{"formula": "hexagonal Ca26ZrC27Se9", "sg": "P-6m2", "xc": "B3LYP", "volume [Å³ per atom]": 19.4}
{"formula": "WIr", "sg": "Pnma", "xc": "DFT (r2SCAN)", "volume [Å³ per atom]": 14.9, "expt.": "WIr (Pmma): volume = 14.78 Å³/atom (diffraction)"}
{"formula": "monoclinic La3Pd2", "sg": "C2/m", "xc": "DFT (r2SCAN)", "volume [Å³ per atom]": 28.7}
{"formula": "HoNi4Au", "sg": "F-43m", "xc": "DFT (r2SCAN)", "volume [Å³ per atom]": 13.7}